Compound & Space group & lab value & Method & Volume [Å³ per atom] \\
\hline
trigonal silicon carbide (SiC) & P3m1, trigonal & SiC (24-layer polytype, R3m): volume 10.37 Å³/atom (diffraction) & Tersoff (force field) & 10.4 \\